Simulation summary

r²SCAN predicts that tetragonal CrAg3O4Cl (space group P4/nmm) has a volume of 15.8 Å³ per atom. Measurements on it find a volume of 16.10 Å³/atom (293 K, diffraction). r²SCAN predicts that orthorhombic lithium strontium aluminum germanide LiSr2AlGe2 (space group Imm2) has a density of 3.82 g/cm³, a cohesive energy of 3.32 eV/atom and a states at Fermi level of 0.36 per eV per atom. r²SCAN gives orthorhombic cadmium titanium oxide CdTi2O5 (space group Cmcm) a density of 4.81 g/cm³, an energy above competing phases of 50 meV/atom and a cohesive energy of 5.87 eV/atom. r²SCAN gives trigonal Li-Y-Bi compound Li6YBi3 (space group P-3m1) a formation energy of -0.68 eV per atom.